Simulation summary

Formula  Space group  Case  Functional  Average volume per atom [A^3/atom]  observed
WTi3C4  P-6m2  -  BEEF-vdW  10.8  -
NbV2RuN4  P3m1  -  SOGGA  9.2  -
SrZn4Pd  P-6m2  -  vdW-DF2  21.2  -
IrPtCuGa  F-43m  -  r2SCAN+rVV10+SOC  13.4  -
bismuth fluoride  Cmcm  -  LDA  13.0  BiF3 (Fm-3m): volume 12.09 Å³/atom (295 K, diffraction)
HfTi2O6  P-31m  -  r²SCAN  11.0  -
Ag2B2S3Se  C2  -  r²SCAN  16.8  -
KSnFI2  P21/m  -  rVV10  32.1  -
L12 PtNi3  Pm-3m  +0.5% equibiaxial strain in (001)  PBEsol  11.7  -
Zn7S3SeTe3  R3m  -  PBEsol  23.3  -
Zn2Si2As3P  C2  -  PBEsol  20.6  -
Cu2HgGeTe2SSe  Cm  -  r²SCAN  25.0  -
tungsten mononitride  P63mc  -  optB86b-vdW  10.2  WN (P-6m2): volume 10.23 Å³/atom (diffraction)
K3RbBeAs2  R3m  -  PBEsol  34.4  -
Cr2NiAu3Pd2  Fmmm  -  r²SCAN  15.3  -
3R-LaCuO2  -  -  WC  17.8  volume 18.10 Å³/atom (diffraction)
α-tungsten carbide  -  ε_[0001] = +1.6%, uniaxial  rev-vdW-DF2  10.5  unstrained WC (P-6m2): volume 10.38 Å³/atom (diffraction)
HfZn2Ga  F222  -  r²SCAN  16.6  -
Au2HgGeTe4  I-42m  +1% uniaxial strain along [100]  r²SCAN  31.7  -
Na2HgSe2  I4/mmm  -  PBEsol  29.1  -
Al3InAs4  P-43m  -  r²SCAN  24.1  -
Cd3HgS2Te2  P3m1  ε_[0001] = +1%, uniaxial  MACE-MPA-0 (machine-learned potential)  31.7  -
LiYRhSb  F-43m  -  r²SCAN  18.1  -
BaSi2  P6/mmm  -3% biaxial strain in the (11-20) plane  HSE06  24.0  unstrained BaSi2 (P6/mmm): volume 26.87 Å³/atom (diffraction)